Hf₂AgCu (space group P4mm) by r²SCAN -> volume 18.0 Å³/atom
Ba₂YO₃F (space group P4/nmm) by HSE -> volume 18.6 Å³/atom
L12 PtPd3 (space group Pm-3m) by DFT-LDA -> volume 14.3 Å³/atom
Ti₂WNi (space group Fm-3m) by MACE-MPA-0 (machine-learned potential) -> volume 14.7 Å³/atom
KScSSe (space group P3m1) by GGA-PBEsol -> volume 25.9 Å³/atom
wolframite-type ScNbO4 (space group P2/c), +2% uniaxial strain along [001] by MACE-MPA-0+D3(BJ) (machine-learned potential) -> volume 11.9 Å³/atom
BaMg₂Sb₂ (space group P-3m1) by r²SCAN -> volume 32.6 Å³/atom; vs lab value: volume 31.92 Å³/atom (diffraction)
VNi₂Si₃ (space group P-4m2) by HSE -> volume 13.1 Å³/atom
MoCo₂B₄ (space group Immm) by DFT-LDA -> volume 7.9 Å³/atom; vs lab value: volume 8.34 Å³/atom (diffraction)
BiSbTe₃ (space group P2/m) by SCAN+rVV10 -> volume 33.4 Å³/atom
dreyerite (BiVO₄) by DFT-LDA -> volume 13.7 Å³/atom; vs lab value: volume 14.63 Å³/atom (diffraction)
Fe (space group Fm-3m) by vdW-DF2 (remark: doubtful) -> volume 10.9 Å³/atom; vs lab value: volume 11.58 Å³/atom (diffraction)
rocksalt AlN, -1% biaxial strain in the (111) plane by vdW-DF-C09 -> volume 8.3 Å³/atom; vs lab value: unstrained AlN (P63mc): volume 10.43 Å³/atom (diffraction)
ZrRu6Si4 (space group P-6m2) by AM05 -> volume 13.9 Å³/atom
AuAlSiSe₄ (space group I-4) by GGA-PBEsol -> volume 23.3 Å³/atom
LiTaOsPb (space group F-43m) by GGA-PBEsol -> volume 16.2 Å³/atom